Computed values

Calculations on IrSbTe (P2₁3) with PBEsol (remark: doubtful: two programs disagree under PBEsol) yield an electron effective mass of 0.58 m0.
With TASK, we obtain for SrZrSO₆ (P312) a calculated E_g^dir of 4.025 eV.
With r²SCAN+D3(BJ), we obtain for Ga5Al3TeSe7 (P3m1) (-1.5% biaxial strain in the (0001) plane) an electron effective mass of 0.55 m0.
Calculations on BaCdPt (P4/nmm) with PET-MAD-S 1.6 (machine-learned potential) yield a bulk modulus B of 43 GPa.
Calculations on epsilon-In₂S₃ with SCAN0 yield a calculated electronic band gap of 2.44 eV. In the lab, In2S3 (β, I41/amd) shows a band gap of 2.1 eV (indirect).
Calculations on Cs₂InBiI₆ (R3) (+1.5% shear strain between [1-100] and [0001]) with optB88-vdW (remark: doubtful: the cells may differ in a second way, such as a distortion that only some of them made, so their differences needn't come from the stated change) yield an electron effective mass of 0.11 m0.
With MACE-MPA-0 (machine-learned potential), we obtain for Zn₂TiO₄ (I4/mmm) an E_form of -1.88 eV atom⁻¹. Experimentally, Zn2TiO4 (Fd-3m) has a formation enthalpy of -2.443 eV/atom (298 K, experimental value quoted from Kubaschewski's tables).
Calculations on ordered MgSi₀.₅Ge₀.₅O₃ (P1) (+0.75% uniaxial strain along [001]) with PET-OMat-S (machine-learned potential) yield a cell volume per atom of 11.3 Å³ per atom.
Calculations on La₄GeAsSe₂ (Imma) (Imma order with 62% unlike pairs) with SevenNet-0 (machine-learned potential) yield a cell volume per atom of 29.5 Å³ per atom.
Calculations on Cr₂OTeCl₂ (Pmmn) (at 1 GPa) with PBEsol+DMFT yield a largest screened d-shell local moment in the paramagnetic phase of 4.050 μ_B and a maximum short-time (τ = 0) d-shell moment of 4.152 μ_B.
With r²SCAN+D3(BJ), we obtain for SeOH2 (Pca21) (at 3 GPa) an electron effective mass of 0.36 m0.
With LDA, we obtain for Rb2N2F (C2/m) (on the lattice of K2N2F) an electronic DOS in a window of about ±0.2 eV centered on the Fermi energy of 0.405 states/eV per atom.
Calculations on Ta₃W₆Mo₂ (C2/m) with PET-OMat-S (machine-learned potential) (remark: without LO-TO splitting) yield a highest-frequency Γ mode without LO–TO splitting of 228 cm^-1.
With PBEsol, we obtain for Sr₃MoO₆ (P2₁/c) (+1% biaxial strain in the (100) plane) a cell volume per atom of 14.6 Å³ per atom.
Calculations on Hf2S (P63/mmc) (-1.6% uniaxial strain along [1-100]) with MACE-MPA-0 (machine-learned potential) yield a cell volume per atom of 19.5 Å³ per atom.
Calculations on RbPbP (P6₃mc) (on the lattice of RbPbAs) with PBEsol yield a reciprocal of the direction-averaged inverse hole effective mass of 0.506 m0.
Calculations on Mo₄C₃ (R-3m) with HSE06 yield a calculated electronic band gap of 0.00 eV.
With PET-OMat-S (machine-learned potential), we obtain for Y₃Cu₄Ge₄ (Immm) (+3% uniaxial strain along [001]) an E_strained − E_unstrained of 8.233 meV/atom and a tension-positive uniaxial stress of 4.829 GPa.
Calculations on ThCr₂Ge₂ (I4/mmm) (at 2.5 GPa) with PBEsol yield a net magnetic moment μ of 0.00 Bohr magnetons per atom.
With HSE06+D3, we obtain for C₁₀H₈BrNO₂S (P-1) an electron effective mass of 1.76 m0.
Calculations on Hf₃Ru₄Al (R-3m) with PBEsol yield an E_form of -0.75 eV atom⁻¹.
With PBEsol+SOC, we obtain for BaPbMnO₄ (I4mm) a largest local magnetic moment (spin contribution) of 2.538 μ_B and a magnitude of the largest atomic orbital magnetic moment of 0.025 μ_B.
Calculations on Ir₂AuCu₂₁ (P2/m) with HSE12 yield a calculated electronic band gap of 0.00 eV.
With HSE12, we obtain for La₄SbAs₂Te (P2/m) a lowest zone-centre optic mode frequency (negative when imaginary) of 70.34 cm^-1.